{"compound": "HfZrSn(10-10) surface", "space_group": "P-62m", "system": "13.3 Å film", "method": "TM", "calculated bandgap [eV]": 0.00}
{"compound": "Co2NiB", "space_group": "I-4", "method": "PET-OMat-S (machine-learned potential)", "Voigt–Reuss–Hill shear modulus [GPa]": 81.80, "E_VRH [GPa]": 219.8, "Poisson's ratio (Voigt–Reuss–Hill average)": 0.344, "polycrystalline longitudinal elastic wave velocity vl [km/s]": 6.391, "S-wave velocity of the polycrystalline material [km/s]": 3.120, "ΘD (elastic) [K]": 496.9}
{"compound": "AgGaO2(100) surface", "space_group": "Pna2_1", "system": "10.9 Å film", "method": "hybrid DFT (HSE06)", "calculated bandgap [eV]": 1.51, "experiment": "bulk AgGaO2 (β, cristobalite structure, Pna21): band gap = 2.18 eV"}
{"compound": "MgScNO", "space_group": "P4/mmm", "system": "Y substitutional on Sc (YSc), 1 in 8", "method": "DFT (r2SCAN)", "energy of substitution [eV]": 1.06}
{"compound": "Ag2In2GeO6", "space_group": "C2/m", "system": "neutral In vacancy, 33-atom cell", "method": "DFT (r2SCAN)", "remark": "doubtful: the moment doesn't fit the electron count, so bands are partly filled on this k-mesh", "net spin magnetic moment per cell [μB]": 1.238, "maximum local spin moment [μB]": 0.229}
{"compound": "Sr4Ni4Sb3AsN2", "space_group": "P1", "method": "r²SCAN+rVV10", "N(E) within ~0.4 eV of EF [states/eV per atom]": 0.557}
{"compound": "Ag2CuPTe4", "space_group": "I-4", "system": "Au substitutional on Ag (AuAg) (site 2 of 2), 1 in 8", "method": "MS0", "calculated energy gap between occupied and unoccupied states [eV]": 0.000}
{"compound": "UBi2O6", "space_group": "P-3m1", "system": "(11-20) surface, 3.9 Å film", "method": "DFT (r2SCAN)", "conduction band minimum below the vacuum level [eV]": 4.04}
{"compound": "Zr2N", "space_group": "P-3m1", "method": "DFT-PBEsol", "N(E) within ~0.2 eV of EF [states/eV per atom]": 1.011, "average electron speed at the Fermi level [10⁵ m/s]": 2.576}
{"compound": "SrPdAuAs2", "system": "(100)-oriented film, about 9 Å thick (on the ordered crystal's own axes), with Cu for the outermost Au", "method": "DFT (r2SCAN)", "E_vac − EF [eV]": 3.93}
{"compound": "Fe11Si5", "space_group": "Pm-3m", "system": "In substituting for Fe (next to 3 Fe and 5 Si), 9.09% In", "method": "hybrid DFT (HSE06)", "N(E) within ~0.4 eV of EF [states/eV per atom]": 0.305, "spin polarization P close to the Fermi level [%]": -28.43, "net spin magnetic moment per cell [μB]": 25.08, "maximum local spin moment [μB]": 3.077}
{"compound": "V4CrCo(110) surface", "space_group": "P4/mmm", "system": "4.1 Å film", "method": "r²SCAN+rVV10", "N(E) within ~0.2 eV of EF [states/eV per atom]": 1.645}
{"compound": "Zr2Co", "space_group": "I4/mcm", "method": "PBEsol+DMFT", "long-time d-shell moment in the paramagnet (maximum over sites) [μB]": 0.156, "highest instantaneous on-site magnetic moment of the d electrons [μB]": 1.442, "mass enhancement m*/m": 1.132}
{"compound": "ordered Zr0.5Ti0.5SeTe", "space_group": "P2/m", "system": "2D form, 3 layers", "method": "HSE06+D3(BJ)", "E_vac − EF [eV]": 5.06}
{"compound": "Sc3Te4", "space_group": "C2/m", "method": "DFT (LDA)", "remark": "doubtful: it includes the strain energy of another functional's geometry", "formation energy per atom [eV per atom]": -1.29}
{"compound": "SrAgTeF", "space_group": "P4/nmm", "system": "Sb substitutional on Te (SbTe), 1 in 8", "method": "DFT-PBEsol", "remark": "doubtful", "net spin magnetic moment per cell [μB]": 0.333, "maximum local spin moment [μB]": 0.074}
{"compound": "MnFe3Si4", "space_group": "R3", "system": "Mo substitutional on Fe (MoFe), 1 in 12", "method": "MACE-MPA-0 (machine-learned potential)", "energy of substitution [eV]": 0.73}
{"compound": "Pb3SnS4(010) surface", "space_group": "C2/m", "system": "4.1 Å film", "method": "HSE03", "calculated bandgap [eV]": 2.03}
{"compound": "TaMoSi2C4", "space_group": "P3m1", "method": "r²SCAN+SOC", "remark": "doubtful: it includes the strain energy of another functional's geometry", "formation energy per atom [eV per atom]": 0.02}
{"compound": "In3PSb2(11-20) surface", "space_group": "P-3m1", "system": "6.0 Å film", "method": "DFT-PBEsol", "E_vac − EF [eV]": 4.17}
{"compound": "VMnFeAl", "space_group": "F-43m", "system": "(110) surface, 6.0 Å film", "method": "vdW-DF2", "remark": "doubtful", "N(E) within ~0.2 eV of EF [states/eV per atom]": 0.967, "spin polarization P close to the Fermi level [%]": -41.76, "maximum local spin moment [μB]": 3.069}
{"compound": "Li2O(001) surface", "space_group": "P4_2/mnm", "system": "4.6 Å film", "method": "HISS", "calculated bandgap [eV]": 4.60, "experiment": "bulk Li2O (Fm-3m): optical gap = 6.6 eV (optical absorption)"}
{"compound": "AgGaTe2", "space_group": "P2_1/c", "method": "PET-OMat-S (machine-learned potential)", "V/N [Å^3/atom]": 31.1, "experiment": "AgGaTe2 (I-42d): volume = 29.51 Å³/atom (diffraction)"}
{"compound": "CrPd3Au2", "space_group": "P2/m", "system": "Pt substituting for Pd (next to 6 Au, 2 Cr and 4 Pd), 1 in 12", "method": "vdW-DF2", "remark": "doubtful: it includes the strain energy of another functional's geometry", "energy of substitution [eV]": 0.12}